DFT results

In the lab, Au3In (Pmmn) shows a volume of 17.98 Å³/atom (diffraction). PET-OMAD-S (machine-learned potential) predicts that Au3In (#221) has a volume of 17.9 Å³ per atom.

r2SCAN gives Ba2AuAs (#225) a volume of 31.7 Å³ per atom.

r2SCAN gives Cs2S2O5 (#1) a volume of 23.4 Å³ per atom.

HSE06+D3(BJ) gives AgH4WNS4 (#82) a volume of 15.9 Å³ per atom.

r²SCAN+rVV10+SOC gives Pb2MgSnSe4 (#10) a volume of 26.2 Å³ per atom.

PET-OMAD-S (machine-learned potential) predicts that Mo2Si (P-31m) has a volume of 17.2 Å³ per atom.

HSEsol predicts that Ba2AuCu (R3m) (+2.4% uniaxial strain along [1-100]) has a volume of 37.7 Å³ per atom.

HSE06 gives Sn5GeSi3C (#8) ((001) biaxial strain, ε = -3%) a volume of 23.8 Å³ per atom.

MACE-MPA-0 (machine-learned potential) predicts that CsLiMgO2 (#12) has a volume of 16.1 Å³ per atom.

r2SCAN predicts that Mg4AuTl (#97) has a volume of 22.2 Å³ per atom.

MS0 gives CsCuI2 (#129) a volume of 39.0 Å³ per atom.

HSE06 predicts that FeIr3 (#123) ((001) biaxial strain, ε = +2.25%) has a volume of 14.1 Å³ per atom.

r2SCAN predicts that Ti3InC (#65) has a volume of 15.8 Å³ per atom.

SevenNet-0 (machine-learned potential) predicts that MoCo2 (Fd-3m) has a volume of 12.2 Å³ per atom.

PBEsol+D3(BJ) gives CsRb3TeHI (Imm2) a volume of 38.0 Å³ per atom.

In experiments on SnO2 (P42/mnm), the volume is 11.92 Å³/atom (diffraction). SevenNet-0+D3(BJ) (machine-learned potential) predicts that SnO2 (#87) has a volume of 15.4 Å³ per atom.

PBEsol predicts that GaAuO3 (Cmmm) has a volume of 11.5 Å³ per atom.

Experimentally, unstrained ZnTa2O6 (Pbcn) has a volume of 11.32 Å³/atom (diffraction). r2SCAN gives ZnTa2O6 (#136) (uniaxial [001] strain of +3%) a volume of 11.6 Å³ per atom.

r²SCANh gives Hg2Zn3Se4Te (#160) (under an applied pressure of 2 GPa) a volume of 25.6 Å³ per atom.

HISS predicts that Co2Zn2Ge (#164) has a volume of 13.0 Å³ per atom.

rVV10 predicts that CrAu3 (Pm-3m) has a volume of 17.9 Å³ per atom.

Experiment gives WO3 (P21/c) at ambient pressure a volume of 13.24 Å³/atom (diffraction). SevenNet-0 (machine-learned potential) gives orthorhombic WO3 (#60) (under an applied pressure of 3 GPa) a volume of 13.5 Å³ per atom.

PBEsol gives YGa3N4 (#25) a volume of 12.8 Å³ per atom.

PBEsol predicts that Mg2ZnO3 (#139) (under an applied pressure of 4 GPa) has a volume of 9.3 Å³ per atom.

PET-OMat-S (machine-learned potential) predicts that Ca2Ni3 (#164) has a volume of 22.2 Å³ per atom.

In experiments on unstrained Ti3Ag (P4/mmm), the volume is 17.31 Å³/atom (diffraction). LDA gives Ti3Ag (#223) ((001) biaxial strain, ε = -3%) a volume of 15.2 Å³ per atom.

In the lab, BaSnO3 (Pm-3m) shows a volume of 13.87 Å³/atom (diffraction). rigid-ion Morse (force field) gives BaSnO3 (#167) (remark: doubtful) a volume of 14.0 Å³ per atom.

In experiments on Ti (P63/mmc), the volume is 17.66 Å³/atom (diffraction). SevenNet-l3i5 (machine-learned potential) predicts that Ti (#70) (remark: doubtful: it relaxed to a cell whose proportions differ from the given one's by over 8%) has a volume of 17.3 Å³ per atom.

Experimentally, SiC (R3m) has a volume of 10.33 Å³/atom (diffraction). GFN1-xTB (tight binding) predicts that SiC (#44) has a volume of 12.5 Å³ per atom.

PBEsol predicts that ScSnIO6 (P312) has a volume of 14.1 Å³ per atom.

r²SCAN+D4 predicts that Mg2BiAsO6 (#63) has a volume of 12.9 Å³ per atom.

HISS predicts that Lu2AgC (#166) has a volume of 19.8 Å³ per atom.